Simulation summary

PBEsol gives SnAu5 in R32 (shear strain of +4.5% between the [0001] and [1-100] directions) an electronic DOS in a window of about ±0.2 eV centered on the Fermi energy of 0.279 states/eV per atom and a shearing stress of 1.550 GPa.

SG4 predicts that gamma-TeO2 (-1% uniaxial deformation along [001]) has an atomic volume of 15.0 A^3/atom. In the lab, unstrained TeO2 (P212121) shows a volume of 15.23 Å³/atom (diffraction).

HSE06 predicts that Ni5Mn in P-62m (-0.75% isotropic strain within the (0001) plane) (remark: doubtful) has an elastic strain energy of 1.322 meV per atom and a mean in-plane stress σ∥ (positive = tensile) of -2.498 GPa.

HSE06 gives Cs6TeSO8F2 in F-43m (+1.5% isotropic strain within the (111) plane) a lattice parameter a of 12.29 Å, a mass density of 4.024 g cm⁻³, a nearest-neighbor distance averaged over all atoms of 2.263 Å, a minimum first-shell coordination distance d_min of S of 1.478 Å, a maximum first-shell bond length around sulfur of 1.478 Å and a (111) out-of-plane strain of -1.162 %.

SevenNet-0 (machine-learned potential) gives Al4Au2Sc3 in C2/m an atomic volume of 18.4 A^3/atom.

PBEsol predicts that AlGa2N3 in Cm (ordered Cm structure with 44% unlike-atom pairs) has a calculated minimum direct energy gap of 2.540 eV. Experiment gives AlGa2N3 (alloy, P63mc) a band gap of 4.09 eV (film, photoluminescence peak).

PBEsol gives GaNaSb in C2/m a modulus of rigidity (Hill average) of 8.14 GPa, a Hill Young's modulus EH of 22.27 GPa, a Voigt-Reuss-Hill Poisson ratio ν_VRH of 0.368, a polycrystalline longitudinal sound velocity of 3.018 km s⁻¹, a S-wave velocity of the polycrystalline material of 1.379 km s⁻¹ and an elastic-constant Debye temperature TD of 152.9 K.

revPBE0 gives Li2InGaSe2Te2 in P1 a calculated electronic band gap of 1.89 eV.

LDA predicts that β′-MoO3 in P21/c (at 4.5 GPa) has a calculated electronic band gap of 1.81 eV. In experiments on MoO3 (orthorhombic alpha-MoO3, Pnma) at ambient pressure, the band gap is 3.2 eV.

r2SCAN gives ordered Ge0.5Si3.5C in Imm2 (shear strain of +1.5% between the [010] and [001] directions) an electronic DOS in a window of about ±0.2 eV centered on the Fermi energy of 0.051 states/eV per atom, an elastic strain energy of 1.238 meV per atom and a shearing stress of 1.676 GPa.

PBEsol+DMFT predicts that 1T-VS2 in P-3m1 has a largest screened d-shell local moment in the paramagnetic phase of 0.362 μB, a largest equal-time local magnetic moment of any d shell of 1.819 μB and a quasiparticle mass enhancement 1/Z of 1.358.

DD-r²SCANH gives Sr3ZnO4 in Amm2 a calculated minimum direct energy gap of 4.461 eV and a median photon energy hν for optical transitions of 10.75 eV.

PET-MAD-S 1.6 (machine-learned potential) predicts that NbInCN in P-6m2 has an E_f of -0.06 eV atom⁻¹.

r2SCAN gives Sn4AlLi3La2 in P-4m2 an atomic volume of 23.3 A^3/atom.

PBEsol+DMFT gives Tl2GaFe3 in P4/mmm a largest screened d-shell local moment in the paramagnetic phase of 2.169 μB and a largest equal-time local magnetic moment of any d shell of 2.478 μB.

r2SCAN gives ZnTi2Zr2 in Cmmm (same cell size and shape as Zr2Ti2Ag) a nearest-neighbor distance averaged over all atoms of 2.948 Å and an average nearest-neighbor distance at the 12-coordinate Zn site of 2.946 Å.

HSE06 predicts that HgTe in F-43m has a calculated electronic band gap of 0.00 eV. In the lab, it shows a band gap of 0 eV (a semimetal, at an unstated temperature).

r2SCAN predicts that CuRhNb4 in Cmmm has an optical reflectance for 589 nm light of 59.76 %, an extinction coefficient at 589 nm of 3.778, a RI at 193 nm of 1.073 and an extinction coefficient at 193 nm of 2.596.

PBEsol gives InNi6O8 in Fm-3m a calculated electronic band gap of 0.00 eV.

r2SCAN gives Rh2TaMg in P4/mmm (remark: doubtful: it relaxed to a cell whose proportions differ from the given one's by over 8%) an optical reflectance for 589 nm light of 44.15 %, a RI at 589 nm of 3.194, an extinction coefficient at 589 nm of 2.299, a RI at 193 nm of 1.466 and an extinction coefficient at 193 nm of 2.532.

rev-vdW-DF2 gives Al2Se5 in C2/m (3 GPa) a mh* (harmonic average over directions) of 0.758 mₑ.

r2SCAN gives OsMnCsO6 in P-31m an electronic DOS in a window of about ±0.4 eV centered on the Fermi energy of 0.371 states/eV per atom, a spin polarization near the Fermi level of 27.71 %, a largest local spin magnetic moment μ_spin of 2.207 μB and a total-energy difference E − E(ordered P312) of 168.8 meV per atom.

r2SCAN predicts that Sb2SeO6 in Ccce has an atomic volume of 13.1 A^3/atom.

PBEsol gives HgCd5O6 in C2/m (+1.6% isotropic strain within the (001) plane) an electronic DOS in a window of about ±0.4 eV centered on the Fermi energy of 0.298 states/eV per atom, an elastic strain energy of 3.590 meV per atom and a mean in-plane stress σ∥ (positive = tensile) of 2.761 GPa.

r2SCAN gives Ni2NpSi2 in I4/mmm ((110) in-plane biaxial strain of +2.25%, no out-of-plane cell relaxation) (remark: doubtful: the result may have an error that comes from the set-up or the analysis) a largest local spin magnetic moment μ_spin of 3.542 μB.

SG4 predicts that TiSi in Cmmm (+1.5% uniaxial strain along [001]) has an electronic DOS in a window of about ±0.2 eV centered on the Fermi energy of 0.533 states/eV per atom, an avg. Fermi velocity vF of 4.355 10⁵ m/s, an elastic strain energy of 1.716 meV per atom and an applied uniaxial stress (σ > 0 for tension) of 2.685 GPa.

HSE06@PBE predicts that SnGe2SiO8 in Cmmm has a calculated minimum direct energy gap of 3.770 eV.

rev-vdW-DF2 predicts that Pd3Si in Pm-3m has an electronic DOS in a window of about ±0.2 eV centered on the Fermi energy of 0.291 states/eV per atom, an avg. Fermi velocity vF of 2.287 10⁵ m/s, a modulus of rigidity (Hill average) of 66.08 GPa, a Hill Young's modulus EH of 177.6 GPa, an elastic constant C11 of 250.6 GPa and an elastic constant C12 of 159.0 GPa.

LDA predicts that HgAsP in C2 (-3.6% uniaxial deformation along [010]) has an electronic DOS in a window of about ±0.2 eV centered on the Fermi energy of 0.216 states/eV per atom.

LDA gives MnFeHfGe2 in I-4m2 an E_f of -0.35 eV atom⁻¹.

SevenNet-0 (machine-learned potential) predicts that Pb4GeSTe4 in I4mm has an E_f of -0.36 eV atom⁻¹.

PET-OMat-S+D3(BJ) (machine-learned potential) predicts that C2H4O2SSe in Pc (3 GPa) has an atomic volume of 10.1 A^3/atom. Experiment gives C2H4O2SSe (Pc) at ambient pressure a volume of 11.87 Å³/atom (173 K, diffraction).